First-principles data

At the MACE-MPA-0+D3(BJ) (machine-learned potential) level, a neutral O interstitial in CaCl2 in Fm-3m (24-atom cell, Cl-rich) shows an E_f of 0.50 eV.
At the PBEsol level, β-Al2TiO5 in Cmcm shows an average volume per atom of 10.2 Å3/atom.
According to PBE+U, CdFe2Sb2P6O24 in R-3 has a maximum spin magnetic moment on a single atom of 4.209 Bohr magnetons.
According to WC, niobium-site manganese in AlNbNi2 in Fm-3m (on 1 of 8 sublattice sites) has an average DOS within approximately ±0.4 eV of the Fermi level of 0.721 states/eV per atom, an electron spin polarization in an energy window around EF of 0.63 %, a net spin magnetic moment per cell of 3.032 Bohr magnetons and a maximum spin magnetic moment on a single atom of 3.358 Bohr magnetons.
At the LDA level, Cl substituting for O in IrO2 in P42/mnm (1 in 16) (remark: doubtful: it includes the strain energy of another functional's geometry) shows a substitution energy E_sub of 3.03 eV.
According to PBEsol, Mg4RbSb4Y in P2/m has a lattice constant a of 7.638 Å, a lattice constant b of 4.665 Å, a cell parameter along the c axis of 8.187 Å, a density of 4.319 g/cm³, an average nearest-neighbour interatomic distance of 2.912 Å and a mean Y–neighbor distance (6 nearest neighbors) of 3.213 Å.
Measurements on Al0.5In0.5P (alloy, F-43m) find a smallest direct gap of 2.69 eV (film, 5 K). According to GLLB-SC, CuPt-ordered AlInP2(11-20) in R3m (4.0 Å thick film) has a computed Eg of 3.49 eV.
According to PBE, a (11-20) slab of SrSi2 (strontium disilicide) in P-3m1 (9.9 Å thick film) (remark: doubtful: it includes the strain energy of another functional's geometry) has a surface energy per unit area of 0.55 J/m².